Calculated properties

- Sc5Co4Ni (P4/mmm), +0.8% axial strain in the [100] direction: LDA magnetic moment 0.00 μB per atom
- WMo3 (Immm), keeping the TiMo3 lattice: r²SCAN electrical resistivity at 300 K 5.6 μΩ·cm
- RbTaO3 (Pm-3m): HSE computed minimum direct band gap 3.880 eV
- V2Al3 (C2/m), +2% axial strain in the [001] direction: MN15-L electronic density of states near the Fermi level (within about 0.2 eV) 0.336 states/eV per atom
- Cr5Al4Si (P4/mmm): SevenNet-0 (machine-learned potential) (remark: without LO-TO splitting) highest Γ-point phonon frequency 377 cm-1
- In2Al2NP3 (Amm2): HSE computed band gap Eg 0.21 eV
- BaZrAs2 (P6_3/mmc): optB88-vdW average volume per atom 27.4 Å3/atom
- TiNb2B6 (R-3m): RPA@r2SCAN formation energy per atom -0.85 eV atom⁻¹
- Zn3Cd2In2S8 (F222), (001) plane strained biaxially by -2.4%: r2SCAN+SOC strain energy per atom 6.049 meV per atom, average of the two in-plane principal stresses (tension taken as positive) -1.796 GPa
- LaCu4In (Cmmm): r²SCAN electronic density of states near the Fermi level (within about 0.2 eV) 0.506 states/eV per atom, direction-averaged Drude plasma frequency 4.888 eV, ρ0λ averaged over transport directions 11.90 10⁻¹⁶ Ω m²
- K2ScF5 (P4/mmm): r²SCAN static dielectric constant κ 12.5
- Dy2CuAu (Fm-3m), +3% shear strain between [110] and [001]: GGA-PBEsol magnetic moment 2.36 μB per atom
- Ti3VGa2N2 (P3m1): MACE-MPA-0 (machine-learned potential) (remark: without LO-TO splitting) highest Γ-point phonon frequency 538 cm-1
- beta-MoB (Cmcm), (010) plane strained biaxially by +0.5%: PET-OMat-S (machine-learned potential) (remark: without LO-TO splitting) highest Γ-point phonon frequency 628 cm-1
- GdVO4 (P4/nbm), -1% uniaxial strain along [110]: HSE (remark: without LO-TO splitting) highest Γ-point phonon frequency 851 cm-1 [experiment: unstrained GdVO4 (I41/a): highest zone-centre phonon 830 cm⁻¹ (Raman)]
- rhombohedral Al4C3 (R-3m), strained +3.6% in shear between [0001] and [11-20]: HSE lowest q = 0 optical phonon frequency ν_opt (minus sign if imaginary) 172.8 cm-1